DFT results

Crystal  Symmetry  Case  Method  Remark  Result  observed
EuBiW2O9  Pnma  -  PBE+U  -  magnetic moment 0.46 μB per atom  -
orthorhombic LaScO3  Pnma, No. 62  -  rev-vdW-DF2  -  lattice constant a 5.795 Å; lattice constant b 8.084 Å; lattice constant c 5.672 Å  a = 5.794, b = 8.095, c = 5.678 Å (295 K, on the paper's own axes)
matlockite-type BiOCl  -  -  r²SCANh  -  calculated band gap 3.60 eV  band gap = 3.2 eV (approximate value)
ilmenite FeTiO3  -  structure optimized with r2SCAN+U  LC-ωPBE  -  calculated least direct gap 8.31 eV  -
Ba2B10O17  P-1, No. 2  -  DFT-r2SCAN  -  cohesive energy 6.71 eV per atom  -
wurtzite BeO  -  -  vdW-DF2  without LO-TO splitting  highest zone-center phonon 872 cm⁻¹  highest zone-centre phonon = 1097 cm⁻¹ (bromellite, Raman)
beta-CdTeO3  -  -  PBE0  -  calculated least direct gap 4.66 eV  -
mullite-type Bi2Ga4O9  -  -  r²SCANh  -  isotropic shear modulus 59.7 GPa; isotropic Young's modulus 151 GPa; isotropic Poisson's ratio 0.266; elastic constant C11 151 GPa; elastic constant C12 79.7 GPa; elastic constant C13 62.4 GPa  -
delafossite CuInO2  -  -  revPBE+D3  the highest of several in any direction  LO phonon at Γ 686 cm⁻¹  -
LaCoGe3  I4mm, No. 107  -  r²SCAN+D3  -  lattice constant a 4.319 Å; lattice constant c 9.796 Å  a = 4.351, c = 9.872 Å (tetragonal BaNiSn3 type, 300 K, powder X-ray diffraction)
cubic Sb2O3  -  -  DFT-r2SCAN  -  calculated least direct gap 3.86 eV  Sb2O3 (orthorhombic, Pccn): optical gap = 3.3 eV
trirutile CoSb2O6  -  -  r²SCAN+D4  -  calculated least direct gap 0.15 eV  optical gap = 1.82 eV (powder, UV-visible spectroscopy)
TlAsSe2  P21/c, No. 14  -  AM05  -  formation energy -0.22 eV per atom  -
LaVI5O16  P21/c  -  RPBE  -  lattice constant a 7.996 Å; lattice constant b 18.680 Å; lattice constant c 13.168 Å; cell angle β 123.31 degrees  -
CsCl-type TiRu  -  -  vdW-DF2  -  formation energy -0.76 eV per atom  formation enthalpy = -154 kJ/mol, or -0.7981 eV/atom (calorimetry)
CdI2-type TiCl2  P-3m1, No. 164  -  HSEsol  -  lattice constant a 3.608 Å; lattice constant c 6.331 Å  a = 3.561, c = 5.875 Å
hexagonal close-packed Lu  -  -  r²SCAN+D3  -  volume 28.7 Å³ per atom  volume = 29.50 Å³/atom (diffraction)
IrSe2  Pnma, No. 62  using the r²SCAN-relaxed structure  PBE0  -  calculated band gap 1.34 eV  optical gap = 1.0 eV (300 K, direct, approximate)
spinel Co3O4  -  -  r²SCANh  without LO-TO splitting  highest zone-center phonon 721 cm⁻¹  highest zone-centre phonon = 691 cm⁻¹ (normal cubic spinel, Raman)
Ce15B8N25  R-3c, No. 167  -  r²SCAN+rVV10  -  calculated band gap 0.00 eV  -
CsInTe2  C2/c, No. 15  -  HSEsol  -  volume 42.4 Å³ per atom  volume = 42.56 Å³/atom (293 K, diffraction)
ZrSeS  P3m1, No. 156  -  DFT-PBEsol  -  calculated least direct gap 1.16 eV  -
C54 TiSi2  -  -  DFT-r2SCAN  -  cohesive energy 5.20 eV per atom  -
Ba2TbNbO6  I4/m  -  BLYP  -  volume 16.0 Å³ per atom  volume = 15.19 Å³/atom (diffraction)